Within LDA, Ca2V2O7 (C2/m, No. 12) (remark: doubtful) is found to have a reciprocal of the direction-averaged inverse hole effective mass of 3.324 m_e.

Mg substituting for Tl (Mg_{Tl}) in AgTl2CrCl6 (C2/m, No. 12) (1/8 substitution) was studied in SCAN0, where its total spin moment per cell equals 13 Bohr magnetons and its largest local spin magnetic moment μ_spin equals 3.721 Bohr magnetons.

Within MACE-MPA-0 (machine-learned potential), Ti2Ni2Zn3 (R-3m) is found to have a lowest zone-center optical phonon frequency (negative if imaginary) of 90.97 cm⁻¹.

Within r2SCAN+SOC, an Ag4CuZn5(110) slab (P4/mmm, No. 123) (d_slab = 6.3 Å) (remark: doubtful: it includes the strain energy of another functional's geometry) is found to have a γ_surf of 1.11 J/m^2.

Within GGA-PBEsol, a Pd2Ni(100) slab (I4/mmm, No. 139) (d_slab = 5.4 Å) is found to have a calculated band gap Eg of 0.00 eV.

In substituting for Sn in Cu2HgSnSSe3 (Cm) (1 in 4) was studied in r2SCAN+D3(BJ)-ATM, where its substitutional energy equals -0.47 eV.

a Zr2Sb(100) slab (I4/mmm, No. 139) (d_slab = 8.2 Å) was studied in r2SCAN+SOC, where its density of states within about 0.2 eV of the Fermi energy equals 1.049 states/eV per atom.

a Mg2HgZnS4(100) slab (I-42m, No. 121) (d_slab = 11.3 Å) was studied in HISS+SOC, where its calculated Eg (direct) equals 3.355 eV.

a Mg3BN3(110) slab (P4/mmm, No. 123) (d_slab = 8.7 Å) was studied in GGA-PBEsol, where its electron affinity (EA) equals 3.31 eV.

Within PBEsol+DMFT, AgCrTiS4 (P2) is found to have a largest persistent d-electron local moment in the paramagnet of 3.047 Bohr magnetons and a largest instantaneous d-electron local moment of 3.283 Bohr magnetons.

A (010) thin film of Mn3Fe2Co (around 8 Å in thickness, indices relative to the ordered structure's axes, outermost Mn exchanged for Pt) was studied in r²SCAN (remark: doubtful: the cells may be in different spin or electronic states, so their differences needn't come from the stated change), where its spin polarization near the Fermi level equals -13.01 % and its largest local spin magnetic moment μ_spin equals 3.631 Bohr magnetons.

A neutral Se vacancy (site 3 of 3) in Cd3Hg2Se5 (Cm) (30-atom cell) was studied in HSE06, where its calculated largest eigenvalue gap in the neighborhood of the Fermi level equals 1.466 eV and its calculated E_gap (HOMO-LUMO) equals 1.466 eV.

Within HSE06, Fe substituting for Ni (Fe_{Ni}) in CoNi2Sn4 (R-3m, No. 166) (1/8 substitution) is found to have a density of states within about 0.4 eV of the Fermi energy of 0.316 states/eV per atom, a spin polarization near the Fermi level of -7.28 % and a largest local spin magnetic moment μ_spin of 2.853 Bohr magnetons.

Within PET-OMAD-S (machine-learned potential), neutral interstitial B (B_{i}) in Pd3Sb2S2 (I213, No. 199) (28-atom simulation cell, with respect to the elemental phases) is found to have an E_form of 1.46 eV.

an Ag5Cu2(100) slab (C2/m, No. 12) (d_slab = 4.7 Å) was studied in LDA, where its density of states within about 0.2 eV of the Fermi energy equals 0.269 states/eV per atom.

Within r²SCAN, In substituting for Ag (In_{Ag}) in CaAg2Zn2 (I4/mmm, No. 139) (1/10 substitution) is found to have a density of states within about 0.4 eV of the Fermi energy of 0.414 states/eV per atom.

Within HSE12s, a CaY4Rh5(110) slab (P4/mmm, No. 123) (d_slab = 4.8 Å) is found to have a density of states within about 0.2 eV of the Fermi energy of 0.434 states/eV per atom.

A neutral Sr vacancy in Sr2Zn7In (P-4m2) (30-atom cell, from the pure elements) was studied in BEEF-vdW (remark: doubtful: it includes the strain energy of another functional's geometry), where its E_form equals 2.62 eV.

When CsBeF3 (Pnma) is measured, the volume is 18.54 Å³/atom (diffraction). Within PET-MAD-S 1.6 (machine-learned potential), CsBeF3 (P212121, No. 19) (remark: doubtful) is found to have a volume per atom of 18.1 Å³/atom.

Within r²SCAN, a neutral Au vacancy in Mg2Pt5Au (Pbam) (32-atom cell) is found to have a density of states within about 0.4 eV of the Fermi energy of 0.702 states/eV per atom.

Within r2SCAN+rVV10, a sheet of In2PbF4 (I4/mmm) (1 layer) is found to have a mean nearest-neighbor separation of 2.463 angstrom, a thickness between the outermost atoms of 5.848 angstrom and a cell length a of 4.034 angstrom.

A neutral Mo vacancy (V_{Mo}) (next to 6 Mo and 6 Pt) in Mo5Pt4 (I4/mmm, No. 139) (supercell of 27 atoms, under molybdenum-rich conditions) was studied in GGA-PBEsol, where its E_form equals 2.48 eV.

Within HSE06, a Pt8Sb(100) slab (I4/mmm, No. 139) (d_slab = 8.4 Å) is found to have a calculated band gap Eg of 0.00 eV.

TaTi4C5 (I4/m, No. 87) was studied in r²SCAN, where its density of states within about 0.2 eV of the Fermi energy equals 0.199 states/eV per atom.

Ga substituting for Cd (Ga_{Cd}) in Cd2SnSiAs4 (I-42m, No. 121) (1/8 substitution) was studied in r²SCAN, where its cell length a equals 5.881 angstrom, its c lattice constant equals 12.02 angstrom, its avg. dopant–NN distance (4 neighbors) equals 2.490 angstrom and its per-atom volume change ΔV/V0 equals -0.420 %.

Within HSEsol+SOC, HfZrMoZn (F-43m, No. 216) is found to have a density of states within about 0.2 eV of the Fermi energy of 0.685 states/eV per atom and a ⟨vF⟩ of 4.223 10⁵ m/s.

Within PBEsol+DMFT, a MnPdTe4(010) slab (C2/m, No. 12) (d_slab = 4.0 Å) is found to have a largest persistent d-electron local moment in the paramagnet of 3.562 Bohr magnetons and a largest instantaneous d-electron local moment of 3.713 Bohr magnetons.

The (010) surface of LaAs2 (P21/c) (13.7 Å film) was studied in N12-SX, where its calculated band gap Eg equals 0.00 eV.

Ta substituting for W (Ta_{W}) in WMo5Co7 (R3m, No. 160) (1/4 substitution) was studied in GGA-PBEsol, where its density of states within about 0.4 eV of the Fermi energy equals 1.165 states/eV per atom, its spin polarization near the Fermi level equals -3.88 %, its total spin moment per cell equals 5.691 Bohr magnetons and its largest local spin magnetic moment μ_spin equals 0.863 Bohr magnetons.

V substituting for Cu in Cu (Fm-3m) (3.7% V) was studied in LDA, where its density of states within about 0.4 eV of the Fermi energy equals 0.440 states/eV per atom, its spin polarization near the Fermi level equals 17.35 %, its total spin moment per cell equals 2.135 Bohr magnetons and its largest local spin magnetic moment μ_spin equals 1.514 Bohr magnetons.

HfPdCu (P4/mmm, No. 123) was studied in LDA, where its density of states within about 0.2 eV of the Fermi energy equals 0.483 states/eV per atom.

a CsCl-type NpAs(110) slab (d_slab = 14.6 Å) was studied in MACE-MPA-0 (machine-learned potential), where its γ_surf equals 0.91 J/m^2.